DFT results

According to r²SCAN+rVV10 shifted to the HSE06 gap, PdAu₂F₈ (space group C2/m, no. 12) has a refractive index for 589 nm light polarised at an angle of 28° to the a-axis of 1.32, an index of refraction along b at a wavelength of 589 nm of 2.36 and a refractive index n for 589 nm light polarised at 40° to the c axis of 2.57.
At the r²SCAN+rVV10 level, LiI (space group Fm-3m) shows a mean atoms-in-molecules (AIM) basin volume for Li of 4.2 Å³ and a mean atoms-in-molecules (AIM) basin volume for I of 48.9 Å³.
At the r²SCAN level, EuSiN₂ (space group I4̄2d, no. 122) shows an energy above hull (E_hull) of 41 meV atom⁻¹, an atomisation energy per atom of 5.45 eV atom⁻¹ and a ρ_calc of 6.70 g/cm^3.
As measured, Ti3Al (P63/mmc) has a volume of 16.72 Å³/atom (300 K, diffraction). According to r²SCAN, Ti3Al (space group I4/mmm) has a V/N of 16.8 Å^3/atom.
According to r²SCAN+rVV10, Rb2Sc2ZrS6 (space group C2/m) has an a-axis hole effective mass of 0.45 m_e, a hole effective mass along b of 0.49 m_e and an out-of-plane hole effective mass (⊥ ab) of 27 m_e.
According to r²SCAN+rVV10, Na₄HfTe₄ (space group I4̄2m, no. 121) has a basal-plane hole effective mass of 3.0 m_e and a hole effective mass along the c axis of 5.7 m_e.
According to HSE, Ca₂Ru₇O₁₈ (space group P1̄, no. 2) has a calculated Eg (direct) of 1.21 eV.
According to r²SCAN, TiMo₈ (space group I4/mmm, no. 139) has a shear modulus of 114 GPa, an elastic modulus (E) of 297 GPa, a Poisson's ratio σ of 0.30, a ρ_calc of 9.62 g/cm^3, a modulus of hydrostatic compression of 252 GPa and a universal anisotropy index A^U of 0.28.
At the r²SCAN+rVV10 level, Cs₃AuTe (space group P2₁/m, no. 11) shows a nearest-neighbour spacing d(Au–Au) of 2.90 angstrom, a distance between the nearest cesium and gold atoms of 3.43 angstrom and a distance between the nearest cesium and tellurium atoms of 3.72 angstrom.
According to HSE, Fr3Hg2F9 (space group P-3m1) has a calculated Eg (direct) of 0.47 eV and a calculated band gap in the presence of spin-orbit coupling of 0.46 eV.
According to HSE, CsNiO2 (space group C2/m) has a magnitude of the largest Ni magnetic moment within atomic spheres of 0.81 μ_B.
At the r²SCAN+rVV10 level, C₃₄H₃₂N₂S₂ (space group P1̄, no. 2) shows a 3p orbital population per S atom (occupied states) of 3.8 and a DOS-weighted average of E − E_VBM over occupied S 3p states of -3.85 eV.
According to r²SCAN, Y₂Pt₄AuGa₃ (space group P4̄m2, no. 115) has a real part of the dielectric function at 633 nm of -6.7 and an ε″(633 nm) of 12.
At the r²SCAN+rVV10 level, Ba2Au4BiSb3 (space group P-4m2) shows a mean atoms-in-molecules (AIM) basin volume for Ba of 27.2 Å³, a mean atoms-in-molecules (AIM) basin volume for Au of 26.4 Å³, a mean atoms-in-molecules (AIM) basin volume for Bi of 28.2 Å³ and a mean atoms-in-molecules (AIM) basin volume for Sb of 26.8 Å³.
At the r²SCAN+rVV10 level, Rb₂Nd₂NpS₆ (space group C2/m, no. 12) shows a CBM effective mass of 4.30 m_e.
At the r²SCAN level, RbLi₆TaO₆ (space group R3̄m, no. 166) shows a V/N of 10.1 Å^3/atom.
According to HSE, K2UTeO7 (space group P21/c) has a calculated Eg (direct) of 3.93 eV, a calculated band gap in the presence of spin-orbit coupling of 3.69 eV and a calculated lowest direct energy gap with spin–orbit effects of 3.74 eV.
At the r²SCAN+rVV10 level, C₄H₄IN₃ (space group Cmce, no. 64) shows a mean atoms-in-molecules (AIM) basin volume for C of 8.3 Å³, a mean atoms-in-molecules (AIM) basin volume for H of 4.8 Å³, a mean atoms-in-molecules (AIM) basin volume for N of 15.6 Å³ and a mean atoms-in-molecules (AIM) basin volume for I of 43.5 Å³.
At the r²SCAN+SOC level, C₁₆H₁₃NO₂ (space group P1̄, no. 2) shows a r2SCAN band gap with spin-orbit coupling of 3.64 eV.
At the r²SCAN+rVV10 level, Bi₂Cu₂InO₄S₂ (space group I4/mmm, no. 139) shows a ΔEf of -1.08 eV atom⁻¹.
At the HSE level, CuPdZr₂F₁₁ (space group C2/m, no. 12) shows a calculated band gap of 0.32 eV.
According to r²SCAN, tetragonal ZrH₂ has a mean atoms-in-molecules (AIM) basin volume for Zr of 14.3 Å³ and a mean atoms-in-molecules (AIM) basin volume for H of 6.6 Å³.
At the r²SCAN level, L21 Rh₂MnSb shows a Rh 4d partial density of states at the Fermi level per eV per Rh atom of 0.80, a Mn 3d partial density of states at the Fermi level per eV per Mn atom of 0.17, a Sb 5s partial density of states at the Fermi level per eV per Sb atom of 0.083 and a Sb 5p partial density of states at the Fermi level per eV per Sb atom of 0.37.
According to r²SCAN+rVV10, C10H8Ag3ClN2O4S2 (space group C2/c) has a mean atoms-in-molecules (AIM) basin volume for Cl of 5.5 Å³.